Calculated properties

At the PET-OMAD-S (machine-learned potential) level, ZrSiC2 [P6_3mc, No. 186] shows an elastic constant C44 of 30.25 GPa, a Poisson's ratio (Hill average) of 0.343, a longitudinal speed of sound in a polycrystal of 7.231 km/s, a transverse speed of sound in a polycrystal of 3.536 km/s and an elastic Debye temperature of 499.9 K.
According to PBEsol, an indium-on-silicon substitution (next to 4 Ge) in SiGe [P-6m2, No. 187] (doped with 6.25% indium) has a lattice constant a of 3.935 Å, a lattice constant c of 12.99 Å, a mean distance from the doped site to its 4 nearest neighbours of 2.548 Å and a change in volume per atom of 1.642 %.
According to PBE, Sr3BaF4Cl4 [I4mm, No. 107] has an electron effective mass of 0.59 electron masses.
At the r2SCAN level, a neutral lithium vacancy defect in AlAg2Li [Fm-3m, No. 225] (simulation box of 32 atoms) shows a mean outward shift of the defect site's first shell of neighbours of -0.073 Å and a largest shift of a host atom of 0.073 Å.
At the PW91 level, ZrSiO4 [I-4m2, No. 119] shows a volume of 24 Å³ per atom. In the lab, ZrSiO4 (I41/amd) shows a volume of 10.90 Å³/atom (diffraction).
According to PBEsol+D3(BJ), Zn substituting for Al (site 3 of 5) in Al5P2As3 [R3m] (1 in 15) (remark: doubtful: it includes the strain energy of another functional's geometry) has a substitution energy of 1.3 eV.
According to vdW-DF-cx, the (010) face of Ni2CoFe5 [Cmm2, No. 35] (3.8-Å-thick slab) (remark: doubtful) has a spin polarisation near the Fermi level of -59.89 %.
At the PBE level, the (110) face of NaC [I4_1/acd, No. 142] (9.6-Å-thick slab) shows an ionization energy of 4.9 eV.
At the RPBE level, TiHfO4 [P2/c, No. 13] shows a calculated band gap of 2.9 eV. In experiments on TiHfO4 (orthorhombic, Pbcn), the optical gap is 3.42 eV (film, as deposited, indirect allowed transition, XPS Hf:Ti 0.48:0.52, optical absorption).
At the HSE06@PBE level, a slab cut parallel to the (10-10) plane of Al6C3SeS2 (t_film ≈ 10 Å, surface ∥ parent {11-20}_hex, In replacing the outermost Al) shows a calculated band gap of 1.7 eV.
According to rev-vdW-DF2, a two-dimensional structure of GeC [P6_3/mmc, No. 194] (1L) has an ionization energy of 5.0 eV.
According to LDA, the (11-20) surface of CaZn2Sb2 [P-3m1] (4.4 Å film) has an electron affinity of 3.6 eV.